First-principles data

[PET-MAD-S 1.6 (machine-learned potential)] Bi₂Pt₂ZrSr (R3m, rhombohedral): V/N = 26.1 Å3/atom
[DFT (PBE)] HfTiO4 (P2/c), -1% uniaxial strain along [001]: maximum first-shell bond length around titanium = 2.101 angstrom, mean lateral strain ε_lat = 0.279 %
[DFT (PBE)] NbTiAlC (P3m1) (remark: doubtful: it includes the strain energy of another functional's geometry): energy relative to the P3̄m1 ordering = -9.054 meV per atom
[DFT (PBE)] InSbO₂S₂ (Cmmm, orthorhombic): V/N = 18.1 Å3/atom
[EAM (force field)] Al₂CoZr₆ (P6̄2m, hexagonal), +1.5% uniaxial strain parallel to [112̄0] (remark: doubtful: it relaxed to a cell whose proportions differ from the given one's by over 8%): V/N = 20.6 Å3/atom
[r2SCAN meta-GGA] GaAlPSb (Pm, monoclinic), constrained to the AlGaPAs lattice: calculated minimum direct band gap = 0.548 eV
[LAK] ordered In₀.₅Ga₀.₅ (Aem2, orthorhombic), -1.2% uniaxial strain parallel to [001]: density of electronic states g(E) within roughly 0.2 eV on either side of the Fermi level = 0.209 states/eV per atom
[PBE+D3(BJ)] Pd₃P₂S₈ (P3̄m1, trigonal), biaxially strained by -0.5% in the (0001) plane: V/N = 22.1 Å3/atom [measured: unstrained Pd3P2S8 (P-3m1): volume = 22.54 Å³/atom (diffraction)]
[PW91] K₂Rb₂Se₃S₃ (Cm, monoclinic): formation energy from the elements = -0.92 eV per atom
[r2SCAN meta-GGA] Ti₂N₂FBr (Pmm2, orthorhombic) (remark: doubtful): conduction-band effective mass = 0.52 m_0
[r2SCAN meta-GGA] AlRuBi₂O₆ (P4/mmm, tetragonal) (remark: doubtful: it includes the strain energy of another functional's geometry): formation energy from the elements = -1.52 eV per atom
[PET-MAD-S 1.6 (machine-learned potential)] Hf2TaNbN4 (P-6m2), P-6m2 order with 20% unlike pairs: V/N = 11.0 Å3/atom
[LDA (VWN)] MoCrN₂ (P6₃/mmc, hexagonal): density of electronic states g(E) within roughly 0.2 eV on either side of the Fermi level = 0.609 states/eV per atom
[DFT-LDA] SnO₂ (P3₂21, trigonal): calculated energy band gap = 1.48 eV [measured: SnO2 (P42/mnm): band gap = 3.6 eV (300 K, optical)]
[DFT (PBEsol)] CV₂ (P3̄m1, trigonal): incompressibility = 236 GPa
[HSE06@PBE] Sn₂GeSiO₈ (Pmmm, orthorhombic), -0.8% uniaxial strain parallel to [100]: calculated minimum direct band gap = 2.786 eV
[PBE+D3(BJ)] ordered Sn₀.₂Si₀.₈C (P3m1, trigonal): V/N = 11.4 Å3/atom
[vdW-DF-cx] ordered Ta₀.₅Nb₀.₅C (P6̄, hexagonal), biaxially strained by +2.4% in the (0001) plane: density of electronic states g(E) within roughly 0.4 eV on either side of the Fermi level = 0.557 states/eV per atom
[DFT (PBE)] CoNd₃B₅P₂ (Cmcm, orthorhombic) (remark: 4f levels left out): calculated gap between occupied and unoccupied bands at the sampled k-points (may overestimate the band gap, reported as 0 below 0.1 eV) = 0.00 eV
[PET-OMat-S (machine-learned potential)] AlLaSrO₄ (I4mm, tetragonal): frequency of the lowest Γ-point optical mode (negative values denote imaginary frequencies) = 112.9 cm^-1
[PET-OMat-S (machine-learned potential)] GaInZnTe₄ (C2, monoclinic), biaxially strained by -3% in the (001) plane: strain energy Es = 12.64 meV per atom, average in-plane stress (tensile positive) = -2.093 GPa
[DFT-LDA] ZnPbS₂ (P3m1, trigonal): V/N = 24.5 Å3/atom
[r²SCAN+rVV10] Sc₂Ge₂Te₅ (P3̄m1, trigonal), biaxially strained by +1% in the (112̄0) plane (remark: doubtful): conduction-band effective mass = 0.56 m_0
[HSEsol] MnPTe3 (C2/m): maximum site-projected spin moment = 4.252 Bohr magnetons